First-principles data

Formula; Space group; Case; Theory; Remark; Result; expt.
tetragonal Al₆CoLa; P4/mmm; -; DFT (r2SCAN); -; average volume per atom 18.5 Å3/atom; -
trigonal CaSi₂SrZn₂; P3̄m1; -; MACE-MPA-0 (machine-learned potential); -; K_0 45 GPa; -
1T-titanium ditelluride; P3̄m1; uniaxial strain ∥ [11̄00]: +1.5%, transverse dimensions constant; HSE06+D3(BJ); -; computed VBM–CBM gap 0.00 eV; unstrained TiTe2 (P-3m1): band gap = 0 eV (metallic, no gap)
tetragonal AgCuIn₂Te₄; I4̄; at 2 GPa; hybrid DFT (HSE06); -; computed minimum vertical band gap 1.103 eV; -
orthorhombic Ag₂Al; Cmmm; -; vdW-DF2; -; minimum optical phonon frequency ω_min at the Γ point (imaginary modes negative) 41.77 cm-1; -
orthorhombic CdTe₂Zn; Pmm2; -; DFT (PBEsol); -; average volume per atom 30.9 Å3/atom; -
Ta3Cu; P4/mmm; -; DFT (PBEsol); without LO-TO splitting; maximum zone-center phonon frequency (no LO-TO splitting) 181 cm-1; -
cubic GeIrLiZr; F4̄3m; -; WC; -; effective mass of electrons 0.48 mₑ; -
A-type lanthanum(III) oxide; -; uniaxial strain ∥ [11̄00]: +1.5%, transverse dimensions constant; DFT (r2SCAN); -; "mean NN distance 2.451 angstrom; shortest O–neighbor distance in the first coordination shell 2.381 angstrom; longest O–neighbour distance in the first coordination sphere 2.768 angstrom"; -
rhombohedral Br₂CaHg; R3̄m; -; PET-MAD-S 1.6 (machine-learned potential); -; "C44 1.01 GPa; ν_H 0.261; longitudinal acoustic velocity (polycrystalline average) 1.619 km s⁻¹; v_t (polycrystal) 0.921 km s⁻¹; Debye temperature from elastic constants 90.71 K"; -
cubic AuHfMgRu; F4̄3m; -; BEEF-vdW; -; average volume per atom 17.5 Å3/atom; -
orthorhombic Rh₅Ti; Cmmm; -; DFT (r2SCAN); -; "crystal density 11.20 g/cm^3; mean NN distance 2.681 angstrom; length of lattice vector a 3.800 angstrom; unit-cell parameter b 11.50 angstrom; lattice parameter c 3.816 angstrom; mean distance d_avg of the 12 nearest atoms from the Rh site 2.700 angstrom"; -
hexagonal CuPtW; P6̄m2; -; DFT (PBEsol); -; Debye temperature from elastic constants 361.4 K; -
CaF2-type platinum dialuminide; -; -; BEEF-vdW; -; density of electronic states g(E) within roughly 0.4 eV on either side of the Fermi level 0.402 states/eV per atom; -
monoclinic Bi₂In₂Pb; C2/m; -; PET-OMat-S (machine-learned potential); -; average volume per atom 31.1 Å3/atom; -
orthorhombic GeNiPtSi; Pmn2₁; -; optB86b-vdW; -; density of electronic states g(E) within roughly 0.2 eV on either side of the Fermi level 0.301 states/eV per atom; -
monoclinic NbO₄Tl; P2/c; -; DFT (PBEsol); -; "minimum optical phonon frequency ω_min at the Γ point (imaginary modes negative) 81.78 cm-1; ε_∞ (isotropic average) 6.573; mean long-wavelength refractive index 2.564"; -
CdGa4Sb4Te; R3m; -; DFT (r2SCAN); -; effective mass of electrons 0.02 mₑ; -
monoclinic Ag₄Ba₃Se₆Sr; Cm; -; N12; -; average volume per atom 27.1 Å3/atom; -
monoclinic indium antimonate (InSbO₄); C2/m; -; optB88-vdW; -; computed minimum vertical band gap 1.209 eV; -
orthorhombic C₄TiV₃; Pmm2; -; hybrid DFT (HSE06); -; E_form -0.08 eV atom⁻¹; -
hexagonal As₂CuPtSr₂; P6̄m2; -; hybrid DFT (HSE06); -; E_form -1.04 eV atom⁻¹; -
TiNb2Au9; P-3m1; -; r²SCAN+D3(BJ)-ATM; -; E_form 0.07 eV atom⁻¹; -
trigonal AlMn₂Pd₉; P3̄m1; -; DFT (r2SCAN); -; average volume per atom 14.7 Å3/atom; -
pyrite-type platinum pernitride; -; +2.4% biaxial strain parallel to (001), zero out-of-plane strain; DFT (PBEsol); doubtful; "ε_∞ (isotropic average) 22.20; mean long-wavelength refractive index 4.711"; -
V6CN2; P312; -; HSE12; without LO-TO splitting; maximum zone-center phonon frequency (no LO-TO splitting) 742 cm-1; -
monoclinic bismuth tantalate (BiTaO₄); Cm; -; hybrid DFT (HSE06); -; computed VBM–CBM gap 4.15 eV; BiTaO4 (P-1): band gap = 3.06 eV (powder, UV-vis diffuse reflectance)
La3In2Ga; P-3m1; +1.5% uniaxial strain along [11-20]; DFT (r2SCAN); without LO-TO splitting; maximum zone-center phonon frequency (no LO-TO splitting) 143 cm-1; -
trigonal Br₆CdCsIn; P312; -; DFT (PBEsol); -; static ε_r 7.3; -
rhombohedral lithium indium oxide (LiInO₂); R3̄m; -; RPA@r²SCAN; -; E_form -1.97 eV atom⁻¹; -
cubic AgCu₄In; F4̄3m; -; DFT (LDA); -; average volume per atom 13.4 Å3/atom; -
monoclinic F₈SiSr₂; C2/m; uniaxial [001] strain of +2%; SevenNet-l3i5 (machine-learned potential); -; average volume per atom 15.0 Å3/atom; -